First-principles data

| Formula | Space group | Case | Functional | Remark | Result | measured |
|---|---|---|---|---|---|---|
| AgCuMgSiTe3Se | Pc | carriers: holes | DFT-HSE06 | - | smallest eigenvalue of the HSE06 hole effective mass tensor 0.28 m₀; m$_{h}$* in the heaviest direction (HSE06) 1.07 m₀; assured hole density-of-states effective mass (HSE06) 0.48 m₀; p-type Fermi surface complexity factor calculated with the HSE06 hybrid functional 1.0; assured hole complexity factor calculated with the HSE06 hybrid functional 1.0; smallest HSE06-calculated vertical energy distance from the hole band to the next band near the VB edge 0.08 eV | - |
| Pb$_{3}$Ta$_{2}$S$_{4}$ | R$\bar{3}$m, #166 | - | vdW-DF3-opt2 | - | total magnetic moment per atom 0.00 Bohr magnetons per atom | - |
| NiRhAs | P4/nmm, #129 | - | rev-vdW-DF2 | - | crystallographic density D$_{x}$ 9.91 g/cm^3; E$_{hull}$ (compound itself excluded from the hull) -46 meV atom⁻¹; total density of states (TDOS) at E$_{F}$ 0.15 per eV per atom | density = 10.19 g/cm³ (zaccariniite, Cu2Sb type, calculated from X-ray cell) |
| Sc$_{2}$Ru$_{4}$SnTe | P4/mmm, #123 | (112) facet | DFT-r2SCAN | - | surface energy 1.77 J m-2 | - |
| FeTiN$_{2}$ | R$\bar{3}$m, #166 | - | DFT-r2SCAN | - | bulk modulus 259 GPa | - |
| Os2Si2TeSe | P21 | (011) surface | DFT-PBEsol | may be polar | surface energy 1.53 J m-2 | - |
| Pd$_{7}$Se$_{4}$ | P$\bar{4}$3m, #215 | - | DFT-HSE06 | - | formation energy -0.17 eV atom⁻¹ | - |
| SnO(SO$_{4}$) | P$\bar{1}$, #2 | (101) facet | DFT-r2SCAN | - | surface energy 0.41 J m-2 | - |
| Cr$_{2}$ZrC$_{6}$Te$_{4}$ | P$\bar{3}$m1, #164 | - | DFT-r2SCAN | - | crystallographic density D$_{x}$ 4.96 g/cm^3; E$_{hull}$ (compound itself excluded from the hull) 98 meV atom⁻¹; E$_{coh}$ 5.47 eV atom⁻¹; total density of states (TDOS) at E$_{F}$ 0.25 per eV per atom | - |
| NdAgCl$_{4}$ | I4$_{1}$/a, #88 | - | r2SCAN+rVV10 | - | average volume per atom 25.4 A^3/atom | - |
| AgCuSb$_{2}$S$_{4}$ | C2/c, #15 | - | r2SCAN+D4 | - | shear modulus 14 GPa; Young's modulus 35 GPa | - |
| Tm$_{4}$GaTe$_{3}$ | P2/c, #13 | - | DFT-PBEsol | - | formation energy -1.15 eV atom⁻¹ | - |
| Cu$_{2}$MgSnTe$_{4}$ | I$\bar{4}$, #82 | - | a fit to the RPA's screening (on r2SCAN's bands) | - | screening wavenumber 1.13 Å⁻¹ | - |
| Cs3CuWSeS4 | P21/m | - | DFT-PBEsol | - | formation energy -0.89 eV atom⁻¹ | - |
| LaCoSi | P213 | (110) surface | DFT-r2SCAN | on (110), nearest to Co | adsorption energy ΔE$_{ads}$ of CH$_{4}$ dissociated into neighboring fragments, calculated with r2SCAN -0.49 eV | - |
| GeSi$_{2}$ | I4$_{1}$/amd, #141 | - | DFT-r2SCAN | - | shear modulus 65 GPa; Young's modulus 157 GPa | - |
| Sn4TeSe3 | P213 | (100) surface | r2SCAN+rVV10 | - | surface energy 0.36 J m-2 | - |
| B20 CoSi | P2$_{1}$3, #198 | - | DFT-r2SCAN | - | bulk modulus 246 GPa | bulk modulus = 207 GPa |
| Li$_{11}$Nb$_{3}$WO$_{15}$(O$_{2}$) | Cm, #8 | - | DFT-r2SCAN | - | self-trapped hole (STH) binding energy 1.30 eV; position of the hole polaron level relative to the valence band edge 2.60 eV | - |
| Cs$_{6}$Li$_{6}$Sc$_{47}$In$_{37}$Te$_{96}$ | P$\bar{3}$m1, #164 | ISPIN = 1 | r2SCAN+rVV10 | - | crystallographic density D$_{x}$ 5.52 g/cm^3; E$_{coh}$ 3.93 eV atom⁻¹; total density of states (TDOS) at E$_{F}$ 0.035 per eV per atom | - |
| BaCaAgIO$_{6}$ | Pc, #7 | - | DFT-HSE06 | - | average volume per atom 14.7 A^3/atom | - |
| MnFeSi | P$\bar{6}$2m, #189 | elements: metals | DFT-r2SCAN | - | minimum site-exchange energy of two unlike atoms 0.38 eV | - |
| LiNi16IrO18 | P312 | - | r2SCAN+U | - | bulk modulus 205 GPa | - |
| CaScNiGa$_{3}$ | I$\bar{4}$m2, #119 | (001) facet, ISPIN = 1 | DFT-r2SCAN | - | surface energy 0.48 J m-2 | - |